First-principles data

Formula & Space group & Case & Method & Remark & Computed lowest direct bandgap [eV] & lab value \\
\hline
AgAlSSe & Cc & (010)-oriented surface, 4.1 Å thick film & HSE06 hybrid DFT & - & 3.820 & - \\
ordered SrSe0.5S0.5 & P4/mmm & (110)-oriented surface, 12.4 Å thick film & HSE06@PBE & - & 3.429 & - \\
InAl2P2As & P3m1 & - & r2SCAN meta-GGA & - & 2.238 & - \\
Bi2SSeTe & R3m & - & HSE06@PBE & - & 1.286 & - \\
tetragonal STO & I4/mcm & (100)-oriented surface, 8.2 Å thick film & DFT (PBEsol) & - & 2.468 & bulk SrTiO3 (perovskite, I4/mcm): band gap = 3.26 eV (single crystal, 3 K, optical absorption) \\
scandium indium nitride Sc2InN3 & Immm & (010)-oriented surface, 6.8 Å thick film & DFT (PBE) & - & 1.369 & - \\
GeSiO4 & C2 & (100) surface, 4.2 Å film & RPBE & - & 4.380 & - \\
chalcopyrite magnesium silicon nitride & - & (110)-oriented surface, 4.9 Å thick film & DFT (PBEsol) & - & 2.256 & MgSiN2 (Pna21): smallest direct gap = 6.35 eV (film, optical transmittance) \\
2H-zinc sulphide & - & - & HSE06@PBE & - & 3.215 & band gap = 3.91 eV (2H, 2 K, gap at Gamma) \\
Sc2GaAlN4 & P3m1 & (11-20) surface, 8.3 Å film & HSEsol & - & 3.146 & - \\
IrSbTe & Pca21 & (100)-oriented surface, 16.0 Å thick film & DFT (PBEsol) & - & 0.404 & - \\
ordered Sc0.5Al0.5N & Cm & (010)-oriented surface, 15.2 Å thick film & r2SCAN meta-GGA & - & 2.938 & - \\
BeZn2S2Se & Imm2 & - & PBE0@PBE & - & 4.429 & - \\
Ba2Ag2PBi & P-6m2 & (11-20) surface, 4.7 Å film & r2SCAN+D3(BJ) & - & 0.981 & - \\
scandium yttrium nitride ScYN2 & - & film, in (11-20) orientation,, thickness ≈ 8 Å, Al substituted for the outermost Sc & HSE06 hybrid DFT & - & 2.320 & - \\
zinc-blende gallium arsenide & - & (110)-oriented surface, 16.3 Å thick film & PBE0@PBE & - & 1.932 & bulk GaAs (zincblende, F-43m): band gap = 1.43 eV \\
Ga3PAs2 & Imm2 & (100)-oriented surface, 7.9 Å thick film & HSE06@PBE & - & 1.921 & - \\
α-lithium gallate & - & (11-20)-oriented surface, 5.8 Å thick film & HSE06@PBE & - & 4.274 & bulk LiGaO2 (Pna21): band gap = 5.6 eV (powder, optical band gap) \\
tin platinum sulfide SnPtS4 & P2/m & 2D form, 1 ML & DFT-LDA & - & 1.643 & - \\
Mg2SnSiN4 & I-4 & - & HSE06@PBE & - & 3.514 & - \\
LiSbSe2 & Cm & (010)-oriented surface, 5.7 Å thick film & DFT (PBE) & - & 0.780 & - \\
ordered GaP0.5As0.5 & P3m1 & (11-20)-oriented surface, 3.9 Å thick film & PBE+D3(BJ) & - & 1.897 & GaP0.5As0.5 (alloy, F-43m): smallest direct gap = 2.04 eV (polycrystal, 1e+17 carriers per cm³, 300 K, electroreflectance) \\
ordered AlP0.75As0.25 & Cm & (010)-oriented surface, 3.9 Å thick film & PBE0@PBE & - & 3.719 & - \\
dicopper tin trisulfide (Cu2SnS3) & Cc & (010)-oriented surface, 17.1 Å thick film & DFT (PBE) & doubtful: the gap is so narrow that the bands may be crossed or inverted & 0.063 & - \\
rutile germania & - & (100)-oriented surface, 11.1 Å thick film & HSE06@PBE & - & 3.822 & bulk GeO2 (rutile, P42/mnm): band gap = 4.68 eV (10 K, optical absorption) \\
CdI2-type hafnium disulfide & - & 2D form, number of layers: 3 & optB86b-vdW & - & 1.897 & - \\
ordered In0.5Ga0.5S & P-3m1 & 2D form, number of layers: 3 & HSEsol & - & 2.193 & - \\
NaCl-type thallium(I) iodide & - & - & PBE0@PBE & - & 3.476 & TlI (Cmcm): band gap = 2.87 eV (single crystal, 2 K, polarised reflectance) \\
CdBe4Se5 & I-4m2 & (100) surface, 7.4 Å film & HSE06 hybrid DFT & - & 2.831 & - \\
Zn2CdHg3Te6 & Cm & (010) surface, 20.1 Å film & HSE06 hybrid DFT & - & 1.288 & - \\
LiSiNO & Pca21 & (100) surface, 5.2 Å film & rev-vdW-DF2 & - & 3.389 & - \\
TiSiC2 & R3m & - & HSE06 hybrid DFT & - & 2.220 & - \\